Crystal  Symmetry  Method  Average linear thermal expansion coefficient at 300 K (machine-learning potential) [10⁻⁶/K]  Average coefficient of linear thermal expansion between 300 and 1000 K from a machine-learned interatomic potential [10⁻⁶/K]  Average Grüneisen parameter at 300 K from a machine-learning potential  Thermal pressure coefficient αK_T at 300 K (MLIP) [MPa/K]  experiment
O7Si2Y2  C2, No. 5  a learned potential, quasi-harmonic to first order, on a structure that the potential relaxed and DFT didn't  6.8  8.0  0.98  2.24  O7Si2Y2 (C2/m): linear thermal expansion coefficient = 4 10⁻⁶/K (powder, 293.15 to 1473.15 K, high-temperature X-ray diffraction)